GGA-PBEsol predicts that SrNa2O2 (P-3m1) has a volume of 15.0 Å³/atom.
vdW-DF3-opt1 predicts that Cr2MoNbC2 (P4mm) has a density of states within about 0.4 eV of the Fermi level of 0.656 states/eV per atom.
PET-OMat-S (machine-learned potential) gives Pd2YLa (Fm-3m) a lowest optical phonon at the zone centre (negative if imaginary) of 40.52 cm⁻¹.
GGA-PBEsol gives V5Co (Cmmm) a lowest optical phonon at the zone centre (negative if imaginary) of 144.9 cm⁻¹.
HSE predicts that Ag2AsS3 (Imm2) (remark: doubtful: it relaxed to a cell whose proportions differ from the given one's by over 8%) has a lowest optical phonon at the zone centre (negative if imaginary) of 40.91 cm⁻¹.
PET-MAD-S 1.6 (machine-learned potential) predicts that B2 FeSi (biaxial ε∥ = +3%, (001) plane) has a lowest optical phonon at the zone centre (negative if imaginary) of 309.7 cm⁻¹.
GGA-PBEsol gives ordered AlP0.25As0.25Sb0.5 (Pmm2) a bulk modulus of 65 GPa.
r²SCAN+SOC gives Zr4C3N (Cmmm) a calculated band gap of 0.00 eV.
HSE predicts that MoW2GeC4 (P3m1) (biaxial ε∥ = +1%, (11-20) plane) has a volume of 12.5 Å³/atom.
GGA-PBEsol gives In5IrZr (P4/mmm) a volume of 21.4 Å³/atom.
GGA-PBEsol predicts that V4Cr2N3 (C2) has an energy of formation of -0.93 eV/atom.
revTPSS gives RhRu2LaB2 (Cmmm) (remark: doubtful: it includes the strain energy of another functional's geometry) an energy of formation of -0.53 eV/atom.
r²SCAN gives LaBaNO (R3m) (biaxial ε∥ = +1%, (10-10) plane) an energy relative to the unstrained cell of 1.370 meV/atom and a mean in-plane stress, positive in tension of 1.187 GPa.
GGA-PBEsol gives Cs3F2Br (P-3m1) an elastic constant C13 of 15.85 GPa, an elastic constant C33 of 29.61 GPa, an elastic constant C44 of 12.67 GPa, a Poisson's ratio (Hill average) of 0.313, a longitudinal speed of sound in a polycrystal of 2.618 km/s and a transverse speed of sound in a polycrystal of 1.366 km/s.
PET-MAD-S 1.6 (machine-learned potential) predicts that Hg5Se4Te (R-3m) has a volume of 24.8 Å³/atom.
N12-SX predicts that Sr2PtH4 (I4/mmm) (+2% biaxial strain in the (001) plane) has a volume of 15.3 Å³/atom.
PET-OMAD-S (machine-learned potential) gives Sr2SH2 (P-3m1) a volume of 20.4 Å³/atom.
DFT-LDA gives AuCaSrSb (F-43m) a volume of 26.3 Å³/atom.
GGA-PBEsol predicts that Zn4PbGeO8 (F-43m) has a longitudinal speed of sound in a polycrystal of 5.585 km/s, a transverse speed of sound in a polycrystal of 2.474 km/s and an elastic Debye temperature of 370.3 K.
sX-LDA predicts that RhNiF6 (R-3) (biaxial ε∥ = -2.4%, (0001) plane) has a net moment of 0.38 μB/atom.
r²SCAN+SOC predicts that CuAsS (P-3m1) (biaxial ε∥ = -2.4%, (10-10) plane) has a volume of 18.8 Å³/atom. In experiments on unstrained CuAsS (Pnma), the volume is 19.35 Å³/atom (298 K, diffraction).
r²SCAN gives GeAl2O4 (Ama2) an energy of formation of -2.62 eV/atom.
r²SCAN gives ZnLa2Si (Fm-3m) a phonon-limited resistivity at 300 K of 45.9 μΩ cm.
BEEF-vdW predicts that TaSnZrSe4Te2 (Cm) (remark: doubtful: the cell and its end members may not have kept one structure) has an energy of mixing from Sn2TaSe4Te2 and Zr2TaSe4Te2 in the C2/m structure of -9.365 meV/atom.
AM05 gives Pt3V (Fmmm) a density of states within about 0.4 eV of the Fermi level of 0.982 states/eV per atom, a spin polarisation near the Fermi level of 17.39 % and a largest spin moment on one atom of 0.532 μB. Experimentally, Pt3V (phase not stated) has an ordered moment of 1 μB (for V, 1.7 K, atomically ordered).
r²SCAN+rVV10 gives ZnAgPdSc (Imm2) a calculated band gap of 0.00 eV.
HSE predicts that Sc3CdN (Pm-3m) (remark: without LO-TO splitting) has a top optical phonon of 435 cm-1.
DFT-LDA predicts that TiW4C5 (Amm2) has a calculated band gap of 0.00 eV.
PET-OMat-S (machine-learned potential) gives ordered ZnS0.6Se0.2Te0.2 (R3m) (biaxial ε∥ = +1.5%, (10-10) plane) a volume of 23.0 Å³/atom.
r²SCAN predicts that Cu3Sn (Immm) has a volume of 14.0 Å³/atom. Measurements on Cu3Sn (Cmcm) find a volume of 14.29 Å³/atom (293 K, diffraction).
RPA@PBEsol predicts that CoFeS2 (P-4m2) (remark: doubtful: it includes the strain energy of another functional's geometry) has an energy of mixing from FeS and CoS in the P4/nmm structure of -35.89 meV/atom.
r²SCAN predicts that WZ InP (biaxial ε∥ = -4.5%, (10-10) plane) has a lattice constant c of 6.535 Å, a density of 4.978 g/cm³, a mean distance to the nearest neighbour of 2.500 Å, a shortest distance from In to its first shell of neighbours of 2.500 Å, a longest distance from In to its first shell of neighbours of 2.538 Å and a strain normal to the (10-10) plane of 3.583 %. Experimentally, InP (P63mc) has a = 4.142, c = 6.801 Å (nanostructure, X-ray diffraction). Experimentally, unstrained InP (zincblende, F-43m) has a density of 4.8 g/cm³.